First-principles data

In the lab, Cs2SnI6 (Fm-3m) shows an ionisation energy of 5.94 eV (powder, 300 K, UPS). Within PBE+D3, the (111) surface of Cs2SnI6 (space group Fm-3m) (7.0 Å film) is found to have an ionization energy of 5.8 eV.